Simulation summary

CuSO4 in P-42c; HSE06 hybrid DFT; largest local magnetic moment (spin contribution): 0.817 μ_B; vs observed: CuSO4 (Pnma): ordered moment 0.83 μB (for Cu, 4.2 K)
MAX-phase V2GaC; GGA-PBEsol; average DOS within approximately ±0.4 eV of the Fermi level: 0.556 states/eV per atom
Ca2NbN3 (001) surface in C2/c, monoclinic, thickness t = 5.3 Å; r2SCAN meta-GGA; IP: 3.51 eV
CsHgInCl6 in P312, trigonal; GGA-PBEsol; calculated direct band gap: 2.889 eV
PdAuIn2, (110) surface slab, ca. 12 Å thick, outermost indium exchanged for silver; GGA-PBEsol; calculated band gap: 0.00 eV
delafossite AgAlO2 in R-3m, Ru substituting for Al, 1 in 7; r2SCAN meta-GGA; net spin magnetic moment per cell: 1 μ_B; largest local magnetic moment (spin contribution): 0.849 μ_B
HfNi2As2 (11-20) surface in P-3m1, trigonal, thickness t = 5.9 Å; r2SCAN meta-GGA; work function Φ: 4.61 eV
RaSb2O6 in P-31m, trigonal; GGA-PBEsol; elastic modulus C13: 48.66 GPa; elastic modulus C33: 104.8 GPa; elastic modulus C44: 33.44 GPa; Poisson's ratio (Voigt–Reuss–Hill average): 0.307; polycrystalline longitudinal elastic wave velocity vl: 4.745 km/s; transverse sound velocity vt of the polycrystalline aggregate: 2.503 km/s
SrCu2SiS4 (100) surface in I-42m, tetragonal, thickness t = 15.3 Å; HSE06 hybrid DFT; calculated direct band gap: 2.526 eV; vs observed: bulk SrCu2SiS4 (P31): smallest direct gap 3.4 eV (powder, diffuse reflectance)
ordered MoReS2.5Se1.5 in Pm, monoclinic; HSE06+D3(BJ); formation energy per atom: -0.66 eV atom⁻¹
SrSnS2 (100) surface in Pmn2_1, orthorhombic, thickness t = 6.2 Å; GGA-PBEsol; surface energy σ: 0.80 J m⁻²
ScRh6As4 in P-6m2, hexagonal, point defect Sb(As) (9-fold site), substituted fraction x = 1/12; r²SCAN+rVV10; substitutional energy: 0.46 eV